compound & symmetry & case & functional & remark & result & experimental value \\
\hline
3C-silicon carbide & F4̄3m & on the r2SCAN structure & r2SCAN with independent particles and HSE06's gap, at long wavelengths & - & refraction index 2.47; n_max − n_min 0.000 & refractive index = 2.7 (3C, at 500 nm); SiC (α (4H or 6H)): size of the birefringence = 0.043 (single crystal, at 589 nm) \\
Cs2SnP2Se6 & P21/c & - & vdW-DF3-opt2 & - & formation enthalpy -0.60 eV/atom & - \\
rhodium triarsenide (RhAs₃) & Im3̄ & - & revPBE+D3 & - & lattice constant a 8.427 angstrom & a = 8.443 Å \\
hexagonal close-packed zinc & - & - & HSE06 hybrid DFT & the same as without the splitting, since it has no polar mode & highest Γ phonon frequency (with NAC) 129 cm⁻¹ & - \\
zinc-blende InAs & F-43m & - & AM05 & without LO-TO splitting & highest phonon wavenumber at q = 0 (without LO–TO splitting) 207 cm⁻¹ & highest zone-centre phonon = 214.8 cm⁻¹ \\
manganese phosphorus triselenide (MnPSe₃) & R3̄ & - & PBE0 & - & computed bandgap energy 3.31 eV & band gap = 2.29 eV (295 K, optical transmission) \\
BaLa₂In₂S₇ & Pbam & - & LAK & - & lattice constant a 11.842 angstrom; lattice constant b 12.704 angstrom; c-axis lattice parameter 4.125 angstrom & - \\
L12 FeNi₃ & Pm3̄m & - & LAK & - & lattice constant a 3.590 angstrom & a = 3.552 Å (ordered Cu3Au type) \\
cubic Laves phase PrPt₂ & - & - & rVV10 & - & volume per atom 20.7 Å³/atom & volume = 19.09 Å³/atom (diffraction) \\
delafossite copper indium oxide & R3̄m & - & HSEsol & - & computed direct band gap 2.72 eV & - \\
hexagonal niobium diboride & - & - & PBE0 & - & volume per atom 9.1 Å³/atom & - \\
monoclinic gallium telluride & - & - & r2SCAN+rVV10 & - & formation enthalpy -0.42 eV/atom & formation enthalpy = -78 kJ/mol (298 K, calorimetry) \\
rock-salt indium monotelluride & - & - & PET-OMat, harmonic, on a structure that the potential relaxed and DFT didn't & - & zone-center TO phonon frequency 67.5 cm⁻¹ & - \\
Cr₃Ir & Pm3̄n & - & HSEsol & - & volume per atom 13.7 Å³/atom & volume = 12.71 Å³/atom (diffraction) \\
galaxite (manganese aluminate) & - & - & LAK & - & lattice constant a 8.236 angstrom & a = 8.207 Å (spinel, prepared in N2-H2, inversion parameter 0.042) \\
sillenite Bi₁₂GeO₂₀ & - & on the r2SCAN structure & r2SCAN with independent particles and HSE06's gap, at long wavelengths & - & refraction index 2.32; n_max − n_min 0.000 & refractive index = 2.55 \\
orthorhombic copper zinc silicon sulfide & - & - & r2SCAN meta-GGA & - & cohesive energy E_coh 3.90 eV/atom & - \\
Ag₂Nb(S₂)(P₂S₆) & Pnma & - & GGA-PBE & - & formation enthalpy -0.39 eV/atom & - \\
Heusler Co₂TiAl & - & - & HSEsol & - & volume per atom 12.3 Å³/atom & - \\
rhombohedral cesium germanium tribromide & - & - & LAK & - & formation enthalpy -1.22 eV/atom & - \\
zircon-type YAsO4 & I41/amd & on the r2SCAN structure & G₀W₀@r2SCAN & - & computed direct band gap 7.19 eV & - \\
Zr₂Ag & I4/mmm & - & PET-MAD (a learned potential that was trained on r2SCAN), at its own relaxed structure and not DFT's & - & volume per atom 21.4 Å³/atom & volume = 21.08 Å³/atom (diffraction) \\
CsCl-type cesium bromide & Pm3̄m & - & r2SCAN+rVV10 & - & low-frequency dielectric constant 6.4 & static permittivity = 6.5 \\
C15 GdFe₂ & Fd3̄m & - & r2SCAN+D3 & - & formation enthalpy -0.01 eV/atom & formation enthalpy = -34.79 kJ/mol (298 K, solution calorimetry in molten Al) \\